Simulation summary

Experiment gives ReB2 (P63/mmc) a volume of 9.08 Å³/atom (diffraction).
Task: estimate the r2SCAN result for hexagonal ReB2.
Answer: volume 9 Å³/atom